Sc2S5 in Fmmm by r²SCAN+rVV10 => volume 24 Å³ per atom
lanthanum nickel manganite (La2NiMnO6) in C2 by r²SCAN+U => volume 12 Å³ per atom
Mo4RhB4 in C2/m by r²SCAN => volume 11 Å³ per atom
Cu5(BO3)Se in R32 by r²SCAN+rVV10 => volume 12 Å³ per atom
Y3AlN4 in Pca2_1 by r²SCAN => volume 14 Å³ per atom
boric oxide (B2O3) in Cc by r²SCAN0 => volume 7 Å³ per atom [expt.: B2O3 (P3121): volume 9.05 Å³/atom (diffraction)]
AlGe in P4/mmm by r²SCAN => volume 19 Å³ per atom
BaLu2S4 in Pnma by r²SCAN => volume 25 Å³ per atom [expt.: volume 24.44 Å³/atom (293 K, diffraction)]